Computed values

crystal  space group  functional  bulk elastic modulus [GPa]  measured
MgCrVP$_{2}$O$_{8}$F$_{2}$  No. 2  r2SCAN+U  105  -
vacancy-ordered double perovskite Cs2TeBr6  Fm-3m  r2SCAN+rVV10  15  bulk modulus = 14 GPa (powder, synchrotron X-ray diffraction to 10.3 GPa in neon)
Gd$_{2}$AsO$_{2}$  No. 2  r2SCAN  73  -
In$_{2}$CsSbAs  No. 59  r2SCAN+rVV10  23  -
ScLuO$_{3}$  No. 185  r2SCAN  168  -
ErNbRuOs  F-43m  r2SCAN  202  -
FeCuSm$_{2}$O$_{6}$  No. 14  r2SCAN+U  182  -
AlGeF$_{5}$  No. 19  r2SCAN  29  -
HgMg$_{3}$Te$_{4}$  No. 115  r2SCAN+rVV10  40  -
Au$_{2}$K  No. 227  PBEsol  71  -
Ag$_{5}$Sc$_{6}$  No. 71  r2SCAN  76  -
InCdCuCs$_{2}$S$_{4}$  No. 9  r2SCAN  28  -
Ru$_{2}$ZrY$_{4}$N  No. 15  r2SCAN  97  -
Ir$_{2}$Mo  No. 59  r2SCAN  344  -
ZnSe$_{2}$O$_{5}$  No. 60  r2SCAN+rVV10  74  -
In2Te3Se2  C2/m  r2SCAN+rVV10  23  -
Ag$_{3}$Rb$_{11}$O$_{5}$  No. 160  r2SCAN+rVV10  23  -
Hf$_{5}$ScC$_{6}$  No. 123  r2SCAN  229  -
Ga$_{3}$Pd$_{2}$Ge  No. 115  r2SCAN  106  -
Na10Cu5Ti4GeO20  C2/m  r2SCAN+U  114  -
NaB$_{5}$C$_{10}$N$_{5}$  No. 8  r2SCAN  131  -
Ga$_{4}$OSe$_{5}$  No. 1  r2SCAN  33  -
Pt$_{4}$Ge$_{3}$Sb$_{2}$Te$_{3}$  No. 2  r2SCAN+rVV10  119  -
La2ThO  P4/nmm  r2SCAN+rVV10  55  -